Computed values

| Formula | Space group | Case | experiment | Theory | Remark | Result |
|---|---|---|---|---|---|---|
| Ti2Se3 | No. 148 | substitutional Sn on the Ti site (site 3 of 3), 25% Sn substitution | - | SCAN | doubtful: the average over energy may be far from the value at the Fermi level itself, and can even change the other way | density of states within about 0.4 eV of the Fermi energy 0.581 states/eV per atom |
| tetragonal AlPt3 | No. 127 | substitutional Lu on the Pt site (site 2 of 3), 1 out of 24 | - | N12 | - | density of states within about 0.4 eV of the Fermi energy 0.451 states/eV per atom |
| WTaS3Se | No. 6 | - | - | r²SCAN | - | density of states within about 0.4 eV of the Fermi energy 0.416 states/eV per atom |
| Ir3B2 | Fdd2 | - | - | r²SCAN | - | density of states within about 0.4 eV of the Fermi energy 0.533 states/eV per atom |
| Ga4Co6FeMn | No. 139 | - | - | MS2 | - | density of states within about 0.4 eV of the Fermi energy 0.344 states/eV per atom; spin polarisation near the Fermi level 35.22 %; largest atomic spin magnetic moment 2.947 μB |
| Al3PdHf2 | No. 194 | neutral Hf vacancy, supercell of 36 atoms | - | vdW-DF2 | - | density of states within about 0.4 eV of the Fermi energy 0.753 states/eV per atom |
| PdZn8 | I4/mmm | neutral H interstitial, 27-atom cell | - | PBEsol | - | density of states within about 0.4 eV of the Fermi energy 0.269 states/eV per atom |
| PdCo | No. 187 | - | Co0.5Pd0.5 (alloy, Fm-3m): ordered moment = 1.97 μB (for Co, magnetic diffuse neutron scattering) | AM05 | - | density of states within about 0.4 eV of the Fermi energy 1.128 states/eV per atom; spin polarisation near the Fermi level -58.52 %; largest atomic spin magnetic moment 1.975 μB |
| In5AgY | No. 123 | - | - | PBEsol | - | density of states within about 0.4 eV of the Fermi energy 0.421 states/eV per atom |
| NiV7 | No. 229 | neutral vanadium vacancy (next to 2 Ni and 6 V), supercell of 32 atoms | - | HSE06 | - | density of states within about 0.4 eV of the Fermi energy 0.878 states/eV per atom |
| Ga2Pt4Sr | No. 136 | neutral Sr vacancy, supercell of 28 atoms | - | r²SCAN | - | density of states within about 0.4 eV of the Fermi energy 0.344 states/eV per atom |
| MoTa5 | No. 12 | substitutional Sc on the Ta site (site 3 of 3), 1 out of 20 | - | HSEsol | - | density of states within about 0.4 eV of the Fermi energy 0.811 states/eV per atom |
| Sc4Rh2CoZn | R-3m | La substituting for Sc (next to 1 Co, 4 Rh, 6 Sc and 3 Zn), 1 in 16 | - | PBEsol | - | density of states within about 0.4 eV of the Fermi energy 0.561 states/eV per atom |
| τ-MnAl | P4/mmm | Cd substituting for Al, 1 in 16 | - | TASK | - | density of states within about 0.4 eV of the Fermi energy 0.513 states/eV per atom; spin polarisation near the Fermi level -49.33 %; largest atomic spin magnetic moment 3.595 μB |
| VNbP | No. 157 | substitutional W on the vanadium site, 1 out of 9 | - | PBEsol | - | density of states within about 0.4 eV of the Fermi energy 0.551 states/eV per atom |
| Ru6Al4SiGe | C2/m | - | - | r²SCAN | - | density of states within about 0.4 eV of the Fermi energy 0.540 states/eV per atom; formation energy referenced to the Cmmm phases of Ru3Al2Si and Ru3Al2Ge 2.860 meV per atom |
| PtAuAl4 | P4/mmm | - | - | MS-B86bl | - | density of states within about 0.4 eV of the Fermi energy 0.358 states/eV per atom |
| Y5Se5S2 | No. 12 | - | - | PBEsol | - | density of states within about 0.4 eV of the Fermi energy 0.201 states/eV per atom |
| Y4P3Sb | No. 65 | - | - | PBEsol | - | density of states within about 0.4 eV of the Fermi energy 0.153 states/eV per atom |
| GaPd8Ge2 | No. 71 | - | - | r2SCAN+SOC | - | density of states within about 0.4 eV of the Fermi energy 0.334 states/eV per atom |
| CoIrTa4 | No. 124 | neutral Ta vacancy, supercell of 24 atoms | - | N12 | - | density of states within about 0.4 eV of the Fermi energy 0.949 states/eV per atom |
| Mo4Ti2Si5 | No. 15 | substitutional As on the Si site (next to 6 Mo, 3 Si and 1 Ti), 1 out of 20 | - | HSE06 | - | density of states within about 0.4 eV of the Fermi energy 0.419 states/eV per atom |
| Si2CGe | No. 25 | neutral Ge vacancy (site 3 of 3), supercell of 48 atoms | - | r2SCAN+SOC | - | density of states within about 0.4 eV of the Fermi energy 0.113 states/eV per atom |
| In4Au3La | No. 123 | - | - | optPBE-vdW | - | density of states within about 0.4 eV of the Fermi energy 0.451 states/eV per atom |
| RhFeNb6 | No. 200 | neutral Nb on the Rh site, supercell of 32 atoms | - | HSE03 | - | density of states within about 0.4 eV of the Fermi energy 0.638 states/eV per atom |
| WGe2 | No. 139 | substitutional Au on the W site, 1 out of 9 | - | PBEsol | - | density of states within about 0.4 eV of the Fermi energy 0.262 states/eV per atom |
| SnIn5Se6 | No. 8 | middle dopant pair | - | r²SCAN | - | density of states within about 0.4 eV of the Fermi energy 0.079 states/eV per atom |
| SnTi2 | No. 194 | substitutional Er on the Sn site, 16.7% Er substitution | - | PBEsol | doubtful: the average over energy may be far from the value at the Fermi level itself, and can even change the other way | density of states within about 0.4 eV of the Fermi energy 1.296 states/eV per atom |
| Al4NiRh3 | No. 123 | - | - | PBEsol | - | density of states within about 0.4 eV of the Fermi energy 0.364 states/eV per atom |
| Ti4CO5 | No. 2 | neutral Ti vacancy (next to 2 C and 4 O), supercell of 30 atoms | - | PBEsol | - | density of states within about 0.4 eV of the Fermi energy 0.246 states/eV per atom |
| Cr2Ti | No. 227 | substitutional Ir on the Cr site, 1 out of 16 | - | r²SCAN | - | density of states within about 0.4 eV of the Fermi energy 0.636 states/eV per atom |
| InAu2PdCo | No. 156 | substitutional Mg on the In site, 1 out of 6 | - | HSE06 | - | density of states within about 0.4 eV of the Fermi energy 0.353 states/eV per atom; net spin magnetisation per cell 0.015 μB; largest atomic spin magnetic moment 2.152 μB |